Calculations on AlTaNi₂ [P4/mmm] with HSE06 yield a C13 of 152.9 GPa, a C33 of 298.3 GPa, a C44 of 127.8 GPa, a Poisson's ratio from the Hill-averaged bulk and shear moduli of 0.329, a polycrystalline longitudinal sound velocity of 5.330 km/s and a transverse sound velocity v_t of the polycrystalline aggregate of 2.689 km/s. With mTASK, we obtain for stibivanite (Sb₂VO₅) [C2/c] (spins ferromagnetic) a net magnetic moment μ of 0.1 Bohr magnetons per atom. With HSE06+D3, we obtain for O₂BrF [Cc] a computed energy gap of 4.6 eV. With HSE06+D3(BJ), we obtain for ReMo₃S₇Se [P3m1] a net magnetic moment μ of 0.1 Bohr magnetons per atom. Calculations on ScAg₂O₄ [I4₁/a] (-1% biaxial strain in the (001) plane) with PET-OMat-S (machine-learned potential) yield a mean atomic volume of 12 A^3/atom. Calculations on YGe₃ [I4/mmm] with optB88-vdW (remark: doubtful: it includes the strain energy of another functional's geometry) yield a heat of formation of -0.3 eV atom⁻¹. With PBEsol, we obtain for GeSn₅N₈ [F4̄3m] a crystallographic density D_x of 7.291 g/cm³, an average nearest-neighbor distance ⟨d_NN⟩ of 2.055 Å, a lattice parameter along the a axis of 8.917 Å and a mean first-shell distance ⟨R⟩ for the Sn site of 2.165 Å. With MACE-MPA-0 (machine-learned potential), we obtain for Ta₅Fe [Cmmm] (remark: without LO-TO splitting) a highest-frequency Γ mode without LO–TO splitting of 196 1/cm. Calculations on WPO₄F [C2/c] (+2% biaxial strain in the (001) plane) with PBEsol yield an electronic DOS in a window of about ±0.4 eV centered on the Fermi energy of 0.706 states/eV per atom, an E_strain of 3.711 meV/atom and a ⟨σ_∥⟩ (tension positive) of 2.499 GPa. With r2SCAN, we obtain for K₂BaMnV₂O₈ [P3̄m1] (-2% biaxial strain in the (11-20) plane) a lattice parameter along the a axis of 5.631 Å, a length of lattice vector c of 7.210 Å, a crystallographic density D_x of 4.126 g/cm³, an average nearest-neighbor distance ⟨d_NN⟩ of 1.926 Å, a shortest bond length from V to its first coordination sphere of 1.676 Å and a distance from vanadium to the furthest atom in its first coordination sphere of 1.731 Å. Experiment gives unstrained K2BaMnV2O8 (P-3m1) a = 5.734, c = 7.386 Å (293 K, diffraction). With PBEsol, we obtain for Sc5AsS4 [Immm] a Debye temperature from elastic wave velocities of 487.1 K. With r2SCAN, we obtain for Co3NiGa2 [P-3m1] (on the lattice of Rh3NiGa2) a net magnetic moment μ of 0.7 Bohr magnetons per atom.